| Crystal | Symmetry | Case | Method | Remark | Calculated band gap Eg [eV] | experimental value |
|---|---|---|---|---|---|---|
| Au3GeSb | P-1 | (010) surface, 6.2 Å film | vdW-DF2 | - | 0.00 | - |
| (101)-oriented TiVGe surface | P4/nmm | 9.5 Å slab | vdW-DF-cx | - | 0.00 | - |
| Co₄As₃PS₄ | Cm | - | evGW@r2SCAN | doubtful | 1.24 | - |
| ScSeCl | Pmmn | - | HSE06+D3 | - | 2.37 | - |
| SbSeCl | P3m1 | 2D sheet, 2-layer | HSE06+D3(BJ) | - | 1.13 | - |
| (100)-oriented Cd₄ZnTe₅ surface | I4̄ | 20.2 Å slab | r2SCAN+D4 | - | 1.14 | bulk Cd4ZnTe5 (alloy, F-43m): band gap = 1.57 eV (300 K, optical transmission cut-on) |
| (001)-oriented ZrPdSn surface | Pnma | 11.8 Å slab | HSE | - | 0.00 | - |
| (001)-oriented CaPtGe surface | P2₁/c | 13.9 Å slab | HSE | - | 0.00 | - |
| ScAu₂Zn₂Ga | P3̄m1 | - | HISS | - | 0.00 | - |
| PbFe₂HfO₆ | Pmn2₁ | - | r2SCAN+rVV10 | not the ground state | 0.61 | - |
| Ta₈Ru | I4/mmm | - | r²SCAN | - | 0.00 | - |
| (100)-oriented SrMg₂InSn surface | I4mm | 7.0 Å slab | HISS | - | 0.00 | - |
| LaZr₈ | I4/mmm | - | DFT-LDA | - | 0.00 | - |
| cesium tetrafluoroarsenite (CsAsF₄) | C2 | (100) surface, 7.6 Å slab | HSEsol+SOC | - | 6.25 | - |
| (110)-oriented Ba₂SrCa surface | P4mm | 13.5 Å slab | r2SCAN+D3(BJ)-ATM+SOC | - | 0.00 | - |
| Na₃Sr₂CaSb₂Bi | Amm2 | - | HSE | - | 1.29 | - |